revPBE run on Li2CuW2O8 in P-1, +1.5% uniaxial strain along [100] finished: largest spin moment on one atom = 0.565 μB [experiment: Li2CuW2O8 (P-1): ordered moment = 0.65 μB (for Cu, at 1.5 K, by neutron diffraction, on a polycrystal)]
PBE run on Ni4SiGeO8 in F-43m, -1.5% biaxial strain in the (001) plane finished: largest spin moment on one atom = 1.562 μB, energy relative to the unstrained cell = 4.777 meV/atom, mean in-plane stress, positive in tension = -5.022 GPa
HSE06 run on Nb₄VSe₈ in #194 finished: largest spin moment on one atom = 1.944 μB
PBE run on Sr₂LaRuO₆ in #148, (112̄0) in-plane biaxial strain of -1.5% finished: largest spin moment on one atom = 1.544 μB, energy relative to the unstrained cell = 4.274 meV/atom, mean in-plane stress, positive in tension = -2.993 GPa
r2SCAN run on Rb₂InFeO₄ in #11 finished: largest spin moment on one atom = 3.930 μB
LDA+U run on Li₂CoCl₄ in #65 finished: largest spin moment on one atom = 2.613 μB [experiment: ordered moment = 2.1 μB (for Co, 1.5 K, zero-field neutron powder diffraction)]
LDA run on Na3FeO4 in Pmn21, -0.8% biaxial strain in the (001) plane finished: largest spin moment on one atom = 1.918 μB, energy relative to the unstrained cell = 0.615 meV/atom, mean in-plane stress, positive in tension = -0.934 GPa
PBE+U run on EuCu₅Sn in #194 finished: largest spin moment on one atom = 6.720 μB
PBE+D3(BJ) run on Sr3Co2O5Cl2 in I4/mmm, -0.75% uniaxial strain along [110] (remark: doubtful) finished: largest spin moment on one atom = 1.249 μB
PBE run on YbMn2Sb2 in P-3m1, -3% biaxial strain in the (0001) plane finished: largest spin moment on one atom = 3.382 μB [experiment: unstrained YbMn2Sb2 (P-3m1): ordered moment = 3.6 μB (for Mn, give or take 0.1, by neutron diffraction)]
LDA (VWN) run on TiNiAl₂ in #225, at 4.5 GPa (remark: doubtful) finished: largest spin moment on one atom = 0.000 μB
vdW-DF-C09 run on FeCoF₄ in #65, -0.8% strain applied along the [010] axis finished: largest spin moment on one atom = 3.729 μB